With MACE-MPA-0 (machine-learned potential), we obtain for Sn2Te3S [No. 166] a shear modulus (Hill average) of 7.10 GPa, a Young's modulus (Hill average) of 19.34 GPa, an elastic constant C11 of 38.08 GPa, an elastic constant C12 of 20.56 GPa, an elastic constant C13 of 15.22 GPa and an elastic constant C33 of 34.58 GPa.
Calculations on In2PSb [P-4m2] with PET-OMAD-S (machine-learned potential) yield a shear modulus (Hill average) of 19.02 GPa, a Young's modulus (Hill average) of 51.66 GPa, an elastic constant C11 of 81.00 GPa, an elastic constant C12 of 60.63 GPa, an elastic constant C13 of 45.40 GPa and an elastic constant C33 of 82.40 GPa.
With GFN1-xTB (tight binding), we obtain for CSi2 [No. 164] (remark: doubtful: it relaxed to a cell whose proportions differ from the given one's by over 8%) a shear modulus (Hill average) of 69.38 GPa, a Young's modulus (Hill average) of 177.6 GPa, an elastic constant C11 of 217.8 GPa, an elastic constant C12 of 67.41 GPa, an elastic constant C13 of 89.32 GPa and an elastic constant C33 of 305.6 GPa.
Calculations on CdPbP2 [R3m] with PET-MAD-S 1.6 (machine-learned potential) yield a shear modulus (Hill average) of 21.33 GPa, a Young's modulus (Hill average) of 56.50 GPa, an elastic constant C11 of 89.60 GPa, an elastic constant C12 of 45.36 GPa, an elastic constant C13 of 30.30 GPa and an elastic constant C33 of 92.64 GPa.
Measurements on AlSb (F-43m) find a shear modulus of 31.9 GPa, a Young's modulus of 79.4 GPa (zincblende, isotropic polycrystal average), a C11 of 89.4 GPa (cubic ZnS structure), a C12 of 44.27 GPa (single crystal, 300 K) and a C44 of 40.76 GPa (zinc blende, 300 K). With DFT-LDA, we obtain for AlSb [F-43m] a shear modulus (Hill average) of 30.18 GPa, a Young's modulus (Hill average) of 76.92 GPa, an elastic constant C11 of 84.79 GPa, an elastic constant C12 of 42.82 GPa and an elastic constant C44 of 38.50 GPa.
Calculations on Ag3Ni3Sn2 [No. 115] with MACE-MPA-0 (machine-learned potential) yield a shear modulus (Hill average) of 24.52 GPa, a Young's modulus (Hill average) of 68.50 GPa, a Poisson's ratio (Hill average) of 0.397, a longitudinal speed of sound in a polycrystal of 3.861 km/s, a transverse speed of sound in a polycrystal of 1.596 km/s and an elastic Debye temperature of 213.8 K.
With rigid-ion Morse (force field), we obtain for zinc metasilicate [No. 161] a shear modulus (Hill average) of 74.81 GPa, a Young's modulus (Hill average) of 198.3 GPa, an elastic constant C11 of 406.2 GPa, an elastic constant C12 of 166.6 GPa, an elastic constant C13 of 73.13 GPa and an elastic constant C33 of 308.9 GPa.
Calculations on KYAg10 [No. 191] with PET-OMAD-S (machine-learned potential) yield a shear modulus (Hill average) of 30.27 GPa, a Young's modulus (Hill average) of 80.49 GPa, an elastic constant C11 of 115.5 GPa, an elastic constant C12 of 54.91 GPa, an elastic constant C13 of 56.90 GPa and an elastic constant C33 of 143.8 GPa.
With PBE+D3(BJ), we obtain for antimony(III) iodide [No. 162] a shear modulus (Hill average) of 6.43 GPa, a Young's modulus (Hill average) of 16.25 GPa, an elastic constant C11 of 27.66 GPa, an elastic constant C12 of 8.13 GPa and an elastic constant C13 of 4.49 GPa.
With MACE-MPA-0 (machine-learned potential), we obtain for Pt2GeSi [No. 11] a shear modulus (Hill average) of 56.29 GPa and a Young's modulus (Hill average) of 152.2 GPa.
Calculations on Li2TaAsO6 [No. 148] with PET-OMAD-S (machine-learned potential) yield a shear modulus (Hill average) of 107.0 GPa, a Young's modulus (Hill average) of 263.5 GPa, an elastic constant C11 of 292.4 GPa, an elastic constant C12 of 55.15 GPa, an elastic constant C13 of 124.5 GPa and an elastic constant C33 of 288.7 GPa.
Calculations on K2Ca2Cl5Br [No. 65] with PET-MAD-S 1.6+D3(BJ) (machine-learned potential) yield a shear modulus (Hill average) of 6.95 GPa, a Young's modulus (Hill average) of 19.10 GPa, a Poisson's ratio (Hill average) of 0.374, a longitudinal speed of sound in a polycrystal of 3.949 km/s, a transverse speed of sound in a polycrystal of 1.774 km/s and an elastic Debye temperature of 189.2 K.
Calculations on MnCo2TiO6 [No. 146] with PET-OMat-S (machine-learned potential) yield a shear modulus (Hill average) of 66.93 GPa, a Young's modulus (Hill average) of 176.8 GPa, an elastic constant C11 of 288.0 GPa, an elastic constant C12 of 132.6 GPa, an elastic constant C13 of 106.4 GPa and an elastic constant C33 of 229.8 GPa.
Calculations on VTaNbC3 [P3m1] with PET-OMat-S (machine-learned potential) yield a shear modulus (Hill average) of 183.4 GPa, a Young's modulus (Hill average) of 454.4 GPa, an elastic constant C11 of 522.6 GPa, an elastic constant C12 of 168.8 GPa, an elastic constant C13 of 182.1 GPa and an elastic constant C33 of 495.8 GPa.
With PET-OMAD-S (machine-learned potential), we obtain for In7PAs3Sb3 [No. 44] a shear modulus (Hill average) of 21.70 GPa and a Young's modulus (Hill average) of 56.55 GPa.
Calculations on Au2Ga2SbBi3 [No. 6] with MACE-MPA-0 (machine-learned potential) yield a shear modulus (Hill average) of 10.84 GPa, a Young's modulus (Hill average) of 29.57 GPa, a Poisson's ratio (Hill average) of 0.364, a longitudinal speed of sound in a polycrystal of 2.250 km/s, a transverse speed of sound in a polycrystal of 1.040 km/s and an elastic Debye temperature of 116.9 K.